formula  space group  case  functional  remark  result  experimental value
SrSbAsO6  P-31m  -  HSEsol  -  onset of the high-absorption region (α ≥ 10/μm) 5.433 eV; power reflection coefficient at 589 nm 8.155 %; index of refraction at 589 nm 1.800; extinction coefficient κ (λ = 589 nm) 0.000; index of refraction at 193 nm 2.038; extinction coefficient κ (λ = 193 nm) 0.403  -
HfSnPt2S8  P2/m, no. 10  (001)-plane biaxial strain: +2%  r2SCAN+rVV10  -  a-axis length 6.362 Å; unit cell dimension b 3.659 Å; lattice parameter c 10.94 Å; calculated density 6.157 g/cm^3; average nearest-neighbor distance 2.484 Å; d_min(Hf–first shell) 2.546 Å  -
Rb3NaAu2Sb2  Pm  -  r²SCAN  -  average volume per atom 35.0 Å³/atom  -
LaRuPb  P4/nmm, no. 129  -  r²SCAN  -  calculated density 9.457 g/cm^3; average nearest-neighbor distance 2.897 Å; a-axis length 4.684 Å; lattice parameter c 7.158 Å; average nearest-neighbor distance at the 4-coordinate Pb site 2.806 Å  -
tungsten disulphide (WS2)  P-6m2, no. 187  -  HSE06+D3  -  electron effective mass 0.53 m0  -
Pb2Mg2SSe3  P3m1, no. 156  -  HSE12  -  calculated minimum direct energy gap 2.489 eV  -
Hg9Li  Pmmm, no. 47  lattice fixed to that of Ag9Li  r²SCAN  doubtful  DOS within ~0.2 eV of E_F 0.281 states/eV per atom  -
Pb5HgS4Se2  P-6m2, no. 187  -  PBEsol  -  formation energy -0.35 eV/atom  -
Ta4Ge3P  R-3m  -  PET-MAD-S 1.6 (machine-learned potential)  -  stiffness matrix element C44 87.47 GPa; ν_H 0.353; speed of sound (longitudinal, polycrystalline) 4.245 km/s; transverse wave speed c_T in a polycrystalline solid 2.025 km/s; Debye temperature derived from elastic moduli 262.1 K  -
ScMnFe2C  P4/mmm  -  r²SCAN  doubtful  average volume per atom 12.9 Å³/atom  -
Hf4C3O  Cmmm, no. 65  -  r²SCAN  -  average volume per atom 12.2 Å³/atom  -
CaCuO2  Pmmn, no. 59  -  HSE06+BSE  -  E_b^exc of the direct-exciton ground state 2.728 eV  -
Ga8P7Sb  I-42m, no. 121  (001)-plane biaxial strain: -0.8%  HSE06  -  average volume per atom 21.0 Å³/atom  -
Hg2Zn3Se2STe2  P1, no. 1  P1 site ordering, fraction of unlike pairs = 59%  PBEsol+D3(BJ)  doubtful: it includes the strain energy of another functional's geometry  energy relative to the Cm ordering with 46% unlike pairs 2.814 meV atom⁻¹  -
mercury dichloride (HgCl2)  Pnma, no. 62  -  HSE06+D3  -  calculated minimum direct energy gap 4.347 eV  band gap = 4.4 eV
C8H8ClNO6  P-1, no. 2  at a pressure of 2 GPa  r2SCAN+D3(BJ)  -  average volume per atom 8.9 Å³/atom  C8H8ClNO6 (P-1) at ambient pressure: volume = 10.37 Å³/atom (223 K, diffraction)
IrCr2SbO8  Cmmm, no. 65  +0.75% strain applied along the [001] axis  PBEsol  -  DOS within ~0.4 eV of E_F 0.272 states/eV per atom; electron spin polarization in an energy window around E_F 78.01 %; largest on-site spin moment 2.317 μB; strain energy 0.624 meV atom⁻¹; tension-positive uniaxial stress 2.815 GPa  -
Ti4FeC2N3  R3m, no. 160  -  PBEsol  -  power reflection coefficient at 589 nm 49.65 %; index of refraction at 589 nm 3.445; extinction coefficient κ (λ = 589 nm) 2.759; index of refraction at 193 nm 1.921; extinction coefficient κ (λ = 193 nm) 2.112  -
Na2Ba2UO2S4  P-1  +4.5% biaxial strain in the (001) plane, other dimensions held  PBEsol  -  ε_s 14.0  -
Fe2Pt2PdMn2Ni  C2/m, no. 12  -  N12  -  net magnetic moment μ 1.83 μB/atom  -
BaSr2S3  C2/c, no. 15  -  revPBE0  doubtful: it includes the strain energy of another functional's geometry  energy relative to the Immm ordering -0.376 meV atom⁻¹  -
Nb3WSe6  R3, no. 146  -  HSE06  -  calculated band-gap energy 0.00 eV  -
PdO2F  C222_1, no. 20  -  r²SCAN  without LO-TO splitting  highest-frequency Γ mode without LO–TO splitting 1075 cm⁻¹  -
β-SrSi2  I41/amd  -  LDA  -  DOS within ~0.2 eV of E_F 0.302 states/eV per atom  -